Computed values

At the r2SCAN level, CuZnO₂ (copper zinc oxide) in P3m1 shows a volume of 12 Å³ per atom.

At the r2SCAN level, RaMoF₆ (radium molybdenum fluoride) in R-3m (-2% (11-20) biaxial strain) shows a volume of 15 Å³ per atom.

At the r2SCAN level, HfTiSb (hafnium titanium antimonide) in P-62m shows a volume of 20 Å³ per atom.

At the PBEsol level, AgCuAl2S4 in I-42m (at 20 GPa) shows a volume of 16 Å³ per atom.

According to PBEsol, CsRbNaAs (cesium rubidium sodium arsenide) in P6₃mc (at 1 GPa) has a volume of 35 Å³ per atom.

According to PBEsol, intermetallic Au₅Al₃ in Cmmm has a volume of 16 Å³ per atom.

As measured, YTe (Fm-3m) has a volume of 28.30 Å³/atom (diffraction). According to SOGGA11, NaCl-type YTe has a volume of 29 Å³ per atom.

Experimentally, NbRu2Al (Fm-3m) has a volume of 14.43 Å³/atom (diffraction). At the MACE-MPA-0 (machine-learned potential) level, NbRu2Al in P4/mmm shows a volume of 15 Å³ per atom.

At the PET-OMat-S (machine-learned potential) level, Sc₂PdSb₃ (scandium palladium antimonide) in P-4m2 shows a volume of 23 Å³ per atom.

At the r2SCAN level, ScSe₄ (scandium selenide) in P4/mcc shows a volume of 24 Å³ per atom.

At the r²SCAN+D3(BJ) level, CsMg₃CdAs₃ (cesium magnesium cadmium arsenide) in Pmm2 shows a volume of 26 Å³ per atom.

At the PET-OMAD-S (machine-learned potential) level, Ga₂Al₂PAs₃ in P3m1 shows a volume of 22 Å³ per atom.

According to r2SCAN, Cs2RbTaOF5 in I4mm has a volume of 21 Å³ per atom.

According to TM, NaBe4As2P in C2/m has a volume of 15 Å³ per atom.

According to PBEsol, LaPdInGa2 in Imm2 (+4.5% biaxial strain in the (100) plane) has a volume of 22 Å³ per atom.

According to SCAN+rVV10, intermetallic IrRhZnGa in F-43m has a volume of 13 Å³ per atom.

At the rev-vdW-DF2 level, Sc₂CuGeO₅ in P3m1 shows a volume of 12 Å³ per atom.

At the PBEsol level, MoWN₂ (molybdenum tungsten nitride) in P-6m2 (at 5 GPa) shows a volume of 10 Å³ per atom.

At the PBEsol level, RuCuAl in Imma (+0.5% uniaxial strain along [001]) shows a volume of 13 Å³ per atom.

At the HSE06+D3 level, C2HCl5 in Pnma shows a volume of 23 Å³ per atom.

As measured, FeTeCl7 (P1) has a volume of 29.35 Å³/atom (diffraction). At the rev-vdW-DF2 level, FeTeCl₇ in P1 shows a volume of 28 Å³ per atom.

At the OFR2 level, Ge₂Sn₄Se₅Te in P3m1 shows a volume of 26 Å³ per atom.

In experiments on unstrained C26H12Br4GaS14 (P21/m), the volume is 16.26 Å³/atom (298 K, diffraction). According to HSE06+D3(BJ), C26H12Br4GaS14 in P21/m (-1.6% biaxial strain in the (001) plane) has a volume of 15 Å³ per atom.

According to r2SCAN, CsCl-type PdIn has a volume of 17 Å³ per atom.